With r2SCAN, we obtain for ZnSnO3 (zinc metastannate) (R3c) (+3% biaxial strain parallel to (0001)) (remark: without LO-TO splitting) a highest phonon wavenumber at q = 0 (without LO–TO splitting) of 662 1/cm.
Calculations on intermetallic PtPdAuCd (P2/m) (+3% biaxial strain parallel to (001)) with PBEsol yield a mean atomic volume of 16.7 A^3/atom.
With PBE+D3(BJ), we obtain for hexagonal cadmium selenide a mean atomic volume of 28.4 A^3/atom. Measurements on it find a volume of 28.05 Å³/atom (diffraction).
Calculations on ordered GaTe0.125Se0.875 (P3m1) (-2.4% biaxial strain parallel to (0001)) with PBE+D3(BJ) yield an orientationally averaged effective hole mass (harmonic average) of 0.262 m₀, an elastic strain energy of 10.69 meV atom⁻¹ and an average in-plane normal stress (+ tensile, − compressive) of -2.828 GPa.
Calculations on sodium molybdenum oxide (NaMo2O4) (I4_1/amd) with PBEsol yield a maximum site-projected spin moment of 1.308 Bohr magnetons.
With PBEsol, we obtain for lead titanium vanadium sulfide (Pb2TiVS6) (Pmm2) (+1.6% biaxial strain parallel to (001)) (remark: doubtful: it includes the strain energy of another functional's geometry) an elastic strain energy of 1.505 meV atom⁻¹.
Calculations on WMoO6 (P4/mmm) (at 4 GPa) with PET-OMAD-S (machine-learned potential) yield a mean atomic volume of 13.5 A^3/atom.
With r2SCAN, we obtain for FeTe2 (iron ditelluride) (P6_3/mmc) (remark: doubtful: it includes the strain energy of another functional's geometry) a relative total energy (Pnnm phase taken as zero) of 111.3 meV atom⁻¹.
With PBE, we obtain for intermetallic IrAl2 (P4/mmm) (+1% biaxial strain parallel to (001)) an a of 4.333 Å, a length of lattice vector c of 2.806 Å, a ρ of 7.760 g/cm3, an average nearest-neighbor distance ⟨d_NN⟩ of 2.581 Å, a smallest first-neighbour distance of iridium of 2.581 Å and a distance from Ir to its farthest first-shell neighbor of 2.806 Å.
Calculations on Cu2GeO2 (C2/c) with PBEsol yield a calculated E_g (direct) of 1.455 eV.
Calculations on L12 PdNi3 (Pm-3m) with WC yield a B_0 of 230 GPa.
With PBEsol, we obtain for intermetallic Ni3Ga4 (C2/m) a calculated energy gap of 0.00 eV.
Calculations on trigonal BaSi2 (P-3m1) with PBE yield an electronic density of states near the Fermi level (within about 0.2 eV) of 0.328 states/eV per atom and a Fermi-surface average of v_F of 5.455 10⁵ m/s.
Calculations on B3NPAs (P3m1) with PBEsol yield a lowest q = 0 optical phonon frequency ν_opt (minus sign if imaginary) of 145.6 1/cm.
Calculations on AlNaSSe (R3m) (same cell size and shape as AgAlSSe) with revPBE+D3(BJ) (remark: without LO-TO splitting) yield a highest phonon wavenumber at q = 0 (without LO–TO splitting) of 612 1/cm.
With PBEsol, we obtain for ordered MgS0.5Te0.5 (P3m1) (-1% biaxial strain parallel to (0001)) a mean atomic volume of 27.3 A^3/atom.